Calculations on Pb3O4 [P42/mbc] (-1% uniaxial strain along [100]) with PBEsol yield an electron effective mass m* of 0.36 m_0.
With SevenNet-0 (machine-learned potential), we obtain for Tl3PBr6 [Fm-3m] (remark: without LO-TO splitting) a highest phonon wavenumber at q = 0 (without LO–TO splitting) of 218 cm-1.
With r2SCAN, we obtain for SbIn [Pm-3m] (on the lattice of RhIn) a DOS near E$_{F}$ (about ±0.2 eV) of 0.378 states/eV per atom and a Fermi velocity averaged over the Fermi surface of 17.08 10⁵ m/s.
Calculations on antiperovskite Ca3SnO [Pm-3m] with SevenNet-l3i5 (machine-learned potential) yield a mean atomic volume of 22.8 A^3/atom. Experimentally, it has a volume of 22.59 Å³/atom (diffraction).
With PBE+D3(BJ), we obtain for hexagonal InGaSSe [P-6m2] a lattice parameter along the a axis of 3.807 Å, a length of lattice vector c of 16.11 Å, a calculated density of 4.853 g/cm3 and an average nearest-neighbor distance ⟨d$_{NN}$⟩ of 2.509 Å.
With PET-MAD-S 1.6 (machine-learned potential), we obtain for tetragonal Al$_{5}$P$_{4}$As [I-4] (+2.4% [001] uniaxial strain) a mean atomic volume of 21.2 A^3/atom.
Calculations on tetragonal Na$_{3}$AsSe$_{4}$ [P-42$_{1}$c] with SevenNet-l3i5 (machine-learned potential) yield a formation energy from the elements of -0.72 eV per atom.
Calculations on ε-HfH2 [I4/mmm] with MACE-MPA-0 (machine-learned potential) (remark: doubtful: it relaxed to a cell whose proportions differ from the given one's by over 8%) yield a mean atomic volume of 8.8 A^3/atom. As measured, it has a volume of 8.77 Å³/atom (diffraction).
With PBEsol, we obtain for hexagonal Ti$_{4}$AlC$_{2}$As [P-6m2] (+2% [1-100] uniaxial strain) a mean atomic volume of 13.4 A^3/atom.
With rev-vdW-DF2, we obtain for BeCu2SiC2 [P-6m2] a mean atomic volume of 10.6 A^3/atom.
Calculations on cubic PtSiC [F-43m] with TPSS yield a DOS near E$_{F}$ (about ±0.2 eV) of 0.443 states/eV per atom and a Fermi velocity averaged over the Fermi surface of 5.658 10⁵ m/s.
With PBEsol, we obtain for trigonal indium aluminum phosphide InAlP$_{2}$ [P3m1] (biaxially strained by +1% in the (11-20) plane) an elastic strain energy of 2.054 meV atom⁻¹ and an average in-plane stress (tensile positive) of 1.459 GPa.
Calculations on orthorhombic scandium yttrium nitride Sc$_{2}$YN$_{3}$ [Immm] with PBEsol yield a mean atomic volume of 12.2 A^3/atom.
Calculations on L10 AuAg [P4/mmm] (+3% axial strain along [100] at fixed cross-section) with LDA yield a DOS near E$_{F}$ (about ±0.2 eV) of 0.294 states/eV per atom and a Fermi velocity averaged over the Fermi surface of 12.24 10⁵ m/s.
With r2SCAN, we obtain for VWO5 [Pmn21] (+2.4% biaxial strain in the (001) plane) a magnetic moment per atom of 0.14 Bohr magnetons per atom.
With mBJ, we obtain for rhombohedral In$_{2}$TeSe [R3m] an electron effective mass m* of 0.12 m_0.